Calculated properties

DFT-LDA gives Ni₂PtCo₃Fe₂ (space group No. 47) a magnetic moment per atom of 1.42 μB/atom. SevenNet-l3i5 (machine-learned potential) predicts that K₃SbO₃ (space group No. 217) has a vL (polycrystal) of 3.606 km s⁻¹, a polycrystalline transverse sound velocity of 2.029 km s⁻¹ and an elastic Debye temperature θD of 237.9 K. rVV10 gives Ag₂Mg (space group No. 227) (at the lattice parameters of MgCu₂) a lowest Γ-point phonon frequency excluding acoustic modes (imaginary reported as negative) of -103.8 cm^-1. PET-OMat-S (machine-learned potential) predicts that Ta5C2N3 (space group R-3m) has a cell volume per atom of 11.0 Å³ per atom. SCAN predicts that ordered CdS₀.₅Se₀.₅ (space group No. 8) has a hole effective mass (harmonic mean over directions) of 0.344 m0. In the lab, HfN (Fm-3m) shows a volume of 11.53 Å³/atom (diffraction). AM05 predicts that δ-hafnium(III) nitride has a cell volume per atom of 11.4 Å³ per atom. MACE-MPA-0 (machine-learned potential) predicts that Zn₂Mg₂CaBa (space group No. 38) (-1% (100) biaxial strain) has a cell volume per atom of 26.1 Å³ per atom. When Si3N4 (phase not stated) is measured, the formation enthalpy is -1.166 eV/atom (298.15 K). DFT-LDA gives willemite-II Si3N4 (space group I-43d) (remark: doubtful: it includes the strain energy of another functional's geometry) a formation energy of -1.40 eV atom⁻¹. r²SCAN predicts that SnSi3 (space group P3m1) (+2.4% uniaxial strain along [1-100]) has an elastic strain energy of 5.667 meV atom⁻¹ and a uniaxial normal stress (compression negative) of 3.170 GPa. GGA-PBEsol predicts that MgTe₃ (space group No. 113) has a lattice parameter a of 7.771 Å, a c of 4.341 Å, a crystal density of 5.157 g/cm^3, an average nearest-neighbor distance of 2.855 Å, a minimum first-shell distance around Mg of 2.856 Å and a d_max from Mg to its first coordination shell of 2.856 Å. HSE06@PBE gives ZrCl4 (space group P2/c) (-2.4% biaxial strain in the (010) plane) a theoretical band-gap energy of 5.17 eV. HSE gives KRb3Ni2O4 (space group Amm2) (+2.4% biaxial strain in the (001) plane) a magnetic moment per atom of 0.40 μB/atom. r²SCAN predicts that In₉Co₂K (space group No. 191) (+3% (101̄0) biaxial strain) has a DOS near EF (about ±0.4 eV) of 0.365 states/eV per atom, an elastic strain energy of 12.33 meV atom⁻¹ and a ⟨σ∥⟩ (tension positive) of 2.633 GPa. rev-vdW-DF2 gives FeB₂N₃ (space group No. 155) (-2.4% (0001) biaxial strain) a lattice parameter a of 4.373 Å, a c of 18.97 Å, a crystal density of 3.791 g/cm^3, an average nearest-neighbor distance of 1.491 Å, a minimum first-shell distance around Fe of 1.748 Å and a d_max from Fe to its first coordination shell of 1.748 Å. PET-OMAD-S+D3(BJ) (machine-learned potential) predicts that ordered Sc₀.₅In₀.₅N (space group No. 166) has a cell volume per atom of 11.6 Å³ per atom. PET-OMat-S (machine-learned potential) gives Mn₂SiWO₇ (space group No. 8) a B0 of 96 GPa. MACE-MPA-0+D3(BJ) (machine-learned potential) predicts that an atomically thin sheet of NbCoS₄ (εxx = +1.5%, other strain components zero, x ∥ shortest lattice vector) has an elastic strain energy of 2.614 meV atom⁻¹ and a uniaxial stress (tension positive) of 1.886 N/m. PET-OMat-S+D3(BJ) (machine-learned potential) predicts that K2AgGaF6 (space group Fm-3m) (on the lattice of K2AgInF6) has a vL (polycrystal) of 3.106 km s⁻¹, a polycrystalline transverse sound velocity of 1.245 km s⁻¹ and an elastic Debye temperature θD of 160.8 K. GFN1-xTB (tight binding) gives GeSi₂ (space group No. 119) (+0.5% (001) biaxial strain) an elastic strain energy of 0.430 meV atom⁻¹ and a ⟨σ∥⟩ (tension positive) of 0.600 GPa. In experiments on InSb (F-43m), the Knoop hardness is 2.2 GPa (sphalerite, 25 g load), the longitudinal speed of sound is 3.4 km/s, the transverse speed of sound is 1.91 km/s (293 K) and the Debye temperature is 202 K. GGA-PBE gives zinc-blende InSb (space group F-43m) a theoretical Vickers hardness (Hv, empirical model) of 2.972 GPa, a vL (polycrystal) of 3.449 km s⁻¹, a polycrystalline transverse sound velocity of 1.924 km s⁻¹ and an elastic Debye temperature θD of 191.5 K. PET-OMAD-S (machine-learned potential) gives MgSnPbS₃ (space group No. 107) a cell volume per atom of 22.8 Å³ per atom. GGA-PBE gives PbCd2S2Se (space group P3m1) a formation energy of -0.52 eV atom⁻¹. As measured, GaSe (phase not stated) has a hole mass of 0.5 m_e (density-of-states, approximate value, p-type, Hall constant). r²SCAN gives gamma-gallium monoselenide (space group No. 160) (+1% (0001) biaxial strain) a hole effective mass (harmonic mean over directions) of 0.293 m0. GGA-PBEsol gives ZnMg₂O₃ (space group No. 187) (+1.2% uniaxial deformation along [11̄00]) an elastic strain energy of 0.475 meV atom⁻¹ and a uniaxial normal stress (compression negative) of 1.100 GPa. r2SCAN+D3(BJ)-ATM gives carbon (space group No. 63) (remark: doubtful: it includes the strain energy of another functional's geometry) a ΔE vs. the cubic diamond phase of 266.0 meV atom⁻¹. PET-MAD-S 1.6+D3(BJ) (machine-learned potential) gives ZnMgPF (space group No. 187) a C11 of 91.67 GPa, a C12 of 108.0 GPa, a C13 of 31.03 GPa, a C33 of 171.4 GPa and a C44 of 30.06 GPa. GGA-PBE predicts that MoW₂O₉ (space group No. 65) (+3.6% (001) biaxial strain) has a ⟨σ∥⟩ (tension positive) of 13.54 GPa. GGA-PBE gives TaW2ReSe8 (space group Pmm2) a DOS near EF (about ±0.4 eV) of 0.366 states/eV per atom. Experiment gives HfO2 (amorphous) a band gap of 5.7 eV (electron energy loss spectroscopy). PBE0@PBE gives rutile hafnium(IV) oxide a theoretical band-gap energy of 6.50 eV. r²SCAN predicts that Al₃As₂Sb (space group No. 156) has a hole effective mass (harmonic mean over directions) of 0.256 m0, a modulus of rigidity (Hill average) of 39.77 GPa, a Young's modulus E in the Hill approximation of 99.75 GPa, a C11 of 126.9 GPa and a C12 of 40.30 GPa. MACE-MPA-0 (machine-learned potential) predicts that titanium orthosilicate (space group No. 113) has a cell volume per atom of 9.2 Å³ per atom. HSE predicts that Ge₂SbGaS₅ (space group No. 156) has a theoretical band-gap energy of 0.57 eV.